PET-OMAD-S+D3(BJ) (machine-learned potential) run on fluorite CdF₂, under 3 GPa pressure finished: V/N = 13 A^3/atom; vs experiment: CdF2 (Fm-3m) at ambient pressure: volume = 13.03 Å³/atom (diffraction)
DFT (PBEsol) run on zincblende BeTe, ε_biax = -1.6% in the (001) plane finished: V/N = 22 A^3/atom
revPBE run on bcc Ba, under 1.5 GPa pressure finished: V/N = 58 A^3/atom; vs experiment: Ba (Im-3m) at ambient pressure: volume = 63.44 Å³/atom (300 K, diffraction)
AM05 run on cristobalite-type BAsO4 [I-4] finished: V/N = 12 A^3/atom; vs experiment: volume = 11.26 Å³/atom (diffraction)
r2SCAN meta-GGA run on tetragonal W₃Re [P4₂/mmc] finished: V/N = 16 A^3/atom
DFT-LDA run on B2 MgAg [Pm-3m] finished: V/N = 17 A^3/atom; vs experiment: volume = 18.00 Å³/atom (diffraction)
DFT (PBE) run on antifluorite Be₂C, ε_biax = +0.8% in the (001) plane finished: V/N = 7 A^3/atom; vs experiment: unstrained Be2C (Fm-3m): volume = 6.77 Å³/atom (diffraction)
DFT (PBEsol) run on Cu3Au-type Pt₃Sn, under 6 GPa pressure finished: V/N = 16 A^3/atom; vs experiment: Pt3Sn (Pm-3m) at ambient pressure: volume = 16.00 Å³/atom (diffraction)
DFT (PBEsol) run on zinc-blende GaP [F-43m], -3% biaxial strain in the (111) plane finished: V/N = 19 A^3/atom; vs experiment: unstrained GaP (F-43m): volume = 20.24 Å³/atom (diffraction)
DFT (PBEsol) run on fluorite-type AuIn₂, under 4 GPa pressure finished: V/N = 22 A^3/atom; vs experiment: AuIn2 (Fm-3m) at ambient pressure: volume = 22.91 Å³/atom (diffraction)
DFT (PBE) run on MoCo2Ag [P4/mmm] finished: V/N = 13 A^3/atom
PET-OMAD-S (machine-learned potential) run on tetragonal SiSe₂ [P4₁2₁2] finished: V/N = 25 A^3/atom; vs experiment: SiSe2 (Ibam): volume = 28.28 Å³/atom (diffraction)
PW91 run on tetragonal Al₂AsP [P-4m2], superlattice, 1/1 stacking finished: V/N = 22 A^3/atom
PET-MAD-S 1.6 (machine-learned potential) run on tetragonal SrC₂ [I4/mmm] finished: V/N = 19 A^3/atom; vs experiment: volume = 19.09 Å³/atom (diffraction)
DFT-LDA run on B1 SrS, under 4 GPa pressure finished: V/N = 25 A^3/atom; vs experiment: SrS (Fm-3m) at ambient pressure: volume = 27.26 Å³/atom (diffraction)
PET-OMat-S (machine-learned potential) run on wurtzite BeSe [P6₃mc] finished: V/N = 17 A^3/atom
DFT (PBEsol) run on CaCl2-type CaBr₂ [Pnnm] finished: V/N = 32 A^3/atom; vs experiment: volume = 32.74 Å³/atom (diffraction)
DFT (PBEsol) run on CsCl-type YCu finished: V/N = 20 A^3/atom
PBE+SOC run on B2 TiRu finished: V/N = 15 A^3/atom; vs experiment: volume = 14.47 Å³/atom (diffraction)
r2SCAN meta-GGA run on Li8TeO3 [Pm-3m] finished: V/N = 12 A^3/atom
DFT (PBE) run on tetragonal B₂NAs [P-4m2], ε_biax = -1% in the (100) plane finished: V/N = 9 A^3/atom
DFT (PBEsol) run on hexagonal TaP [P-6m2] finished: V/N = 15 A^3/atom
DFT (PBEsol) run on orthorhombic B₃Sb₂As [Imm2] finished: V/N = 16 A^3/atom
PET-MAD-S 1.6 (machine-learned potential) run on GaAlN2 [R-3m] finished: V/N = 9 A^3/atom